Computed values

Formula; Space group; Case; Method; Remark; Result; lab value
monoclinic PdNi3Si4; P21/m; (010) surface, 3.4 Å thick film; DFT-PBE; -; "mean nearest-neighbour distance 2.217 angstrom; film thickness (nucleus to nucleus) 1.976 angstrom; minimum nearest-neighbour distance 2.192 angstrom"; -
hexagonal CdSe; -; -; MACE-MPA-0 (machine-learned potential); -; mean atomic volume 30 Å^3/atom; volume 28.05 Å³/atom (diffraction)
β-ZrNCl; -; two-dimensional crystal, 3-layer; PBE+D3(BJ); -; conduction-band effective mass 0.57 m0; -
trigonal TaW2Mo2N5; P3m1; -; PBEsol+U; -; D(E) averaged from about 0.4 eV below to about 0.4 eV above EF 0.477 states/eV per atom; -
tetragonal HfGeZr2S8; P-42m; -; LAK; -; "computed widest DOS gap near the Fermi level EF 1.234 eV; computed ε(lowest unoccupied) − ε(highest occupied) 1.234 eV"; -
A15 Nb3In; -; -; DFT-PBEsol; -; D(E) averaged from about 0.4 eV below to about 0.4 eV above EF 1.359 states/eV per atom; -
monoclinic Zr2SiGe; P21/m; -; DFT-PBEsol; -; computed energy gap 0.0 eV; -
monoclinic Ge4SSe2Te; Pm; -; PBE+D2; doubtful: it includes the strain energy of another functional's geometry; formation enthalpy -0.2 eV/atom; -
cubic Sn5Si3; P-43m; -; DFT-PBEsol; -; formation enthalpy 0.1 eV/atom; -
Mn2PAsS6; Cm; sheet, 1 layer; DFT (LDA); -; total magnetic moment per atom 0.4 Bohr magnetons per atom; -
WMoSi4; C2/m; (100) surface, 15.6 Å film; RPBE; doubtful: it includes the strain energy of another functional's geometry; specific surface energy 2.4 J m⁻²; -
rhombohedral Si2CGe; R3m; neutral Si on the Ge site (site 1 of 2), 32-atom simulation cell, with respect to the elemental phases; PBEsol+D3; doubtful: it includes the strain energy of another functional's geometry; E_f -0.3 eV; -
FePt; -; (110)-oriented film, thickness of about 8 Å, with substitution of the outermost Fe by Ni; DFT-PBEsol; -; "D(E) averaged from about 0.2 eV below to about 0.2 eV above EF 0.832 states/eV per atom; spin polarisation in the vicinity of the Fermi level -25.56 %; maximum atom-resolved spin moment 3.088 μB"; -
rhombohedral Cd2STe; R3m; -; DFT (LDA); -; mean atomic volume 29 Å^3/atom; -
hexagonal MoNiP; P-62m; -; DFT-PBEsol; -; "unit-cell parameter a 5.794 angstrom; c-axis lattice parameter 3.708 angstrom"; a = 5.858, c = 3.668 Å (Fe2P type, 298 K, powder X-ray diffraction)
Na2ClBr; R-3m; neutral Na interstitial, 28-atom cell, from the pure elements; DFT-PBE; -; E_f 2.3 eV; -
orthorhombic HfNbC2; Pmmm; Ti-for-Hf substitution, +0.8% equibiaxial strain in (100) ∥ cubic {110}, replacing 1 in every 8; DFT (r2SCAN); doubtful: it includes the strain energy of another functional's geometry; energy of substitution 0.4 eV; -
tetragonal ZnAs2; I4122; -; DFT (r2SCAN); -; max. Γ phonon freq. (computed cell) 266.0 cm^-1; -
tetragonal KInTe2; I4/mcm; -; mBJ; -; conduction-band effective mass 0.35 m0; -
2H graphite (C); -; two-dimensional crystal, 3-layer; SCAN; -; work function Φ 4.3 eV; C (graphene, P63/mmc): work function 4.31 eV (monolayer, film, 300 K, scanning Kelvin probe microscopy with gold-calibrated tip)
monoclinic Sn4S5Se3; Pm; -; PBE+D3(BJ)+SOC; doubtful; hole effective mass mh* harmonically averaged over directions 0.505 m0; -
hexagonal NbWSe2Te2; P-6m2; Sb-for-W substitution, substitution level 1/4; MACE-MPA-0 (machine-learned potential); doubtful: it includes the strain energy of another functional's geometry; energy of substitution 2.3 eV; -
PtInGa; F-43m; neutral Pt vacancy, 24-atom cell, from the pure elements; DFT-PBEsol; -; E_f 1.7 eV; -
TiVSiGe; Cm; -; PET-OMat-S (machine-learned potential); -; formation enthalpy -0.3 eV/atom; -